Calculated properties

AM05 predicts that Sr$_{2}$TiSnO$_{6}$ (Fm-3m, #225) has an enthalpy of formation of -2.73 eV/atom. AM05 gives Hg$_{5}$STe$_{4}$ (I4/mmm, #139) an average volume per atom of 25.3 Å^3/atom. PBEsol+D3(BJ) predicts that In8TeSSe6 (R3m) (-3% biaxial strain in the (0001) plane, other dimensions held) has a m$_{e}$* of 0.09 m0. GGA-PBEsol gives alarsite (AlAsO$_{4}$) a Hill shear modulus of 24.00 GPa, an isotropic Young's modulus in the Voigt–Reuss–Hill (VRH) scheme of 56.91 GPa, a single-crystal elastic constant C11 of 49.91 GPa, a single-crystal elastic constant C12 of 14.76 GPa and a single-crystal elastic constant C13 of 16.59 GPa. GGA-PBE predicts that Fe3SnSi (R3m) has a total magnetic moment per atom of 1.09 μB per atom. MS2 gives TiGeSi$_{2}$O$_{8}$ (Imm2, #44) (in the SnGeSi$_{2}$O$_{8}$ lattice) a directional harmonic mean hole mass ⟨1/m$_{h}$*⟩⁻¹ of 1.512 m0. revPBE gives CuS$_{2}$ (Pnnm, #58) ([100] axis strained uniaxially by +1%) an average volume per atom of 17.3 Å^3/atom. When unstrained CuS2 (P21) is measured, the volume is 15.46 Å³/atom (293 K, diffraction). GGA-PBEsol gives ThFe$_{2}$ (Fd-3m, #227) a total magnetic moment per atom of 0.97 μB per atom.